Computed values

HSE06 run on V4Pd in Fmmm, at 12 GPa finished: calculated band gap = 0.00 eV
HSE06 run on Pd3PtNi6 in Pm, Pm order with 18% unlike pairs finished: calculated band gap = 0.00 eV
LDA run on C40 CrSi2, +0.75% biaxial strain in the (0001) plane finished: calculated band gap = 0.30 eV [measured: unstrained CrSi2 (P6222): band gap = 0.35 eV]
M06-SX run on HfO2 in Pa-3, on the lattice of PtO2 finished: calculated band gap = 6.37 eV [measured: unstrained HfO2 (amorphous): band gap = 5.7 eV (electron energy loss spectroscopy)]
LDA run on Ge8Bi2AsP3 in Pm, on the lattice of Sn8Bi2AsP3 finished: calculated band gap = 0.00 eV
LDA run on Ti4Ni4GeSi3 in Pm finished: calculated band gap = 0.00 eV
r2SCAN run on Zr9Pd11 in I4/m finished: calculated band gap = 0.00 eV
mBJ run on ScAgSe2 in P-3m1, +2.25% biaxial strain in the (10-10) plane finished: calculated band gap = 1.18 eV
HSE06 run on CuCd2ScTe4 in Ama2 finished: calculated band gap = 1.78 eV
HSE06+D3(BJ) run on TiSnTaS6 in P3m1, on the lattice of TiSnTaSe6 finished: calculated band gap = 0.00 eV
AM05 run on CoPd2NiSi4 in Pm finished: calculated band gap = 0.00 eV
HSE06+D3 run on tetragonal CHN, at 2 GPa finished: calculated band gap = 8.02 eV
HSE06 run on CaMgNiGa2 in P4/mmm, at 1.5 GPa finished: calculated band gap = 0.00 eV
LDA run on As2SO2 in P1, P1 order with 44% unlike pairs (remark: doubtful: it relaxed to a cell whose proportions differ from the given one's by over 8%) finished: calculated band gap = 1.84 eV
PBEsol+D3(BJ) run on Ag2HgSnTe4 in Fmm2 finished: calculated band gap = 0.00 eV
HSE06 run on PdNiSi in P4/nmm, on the lattice of PdNiGe finished: calculated band gap = 0.00 eV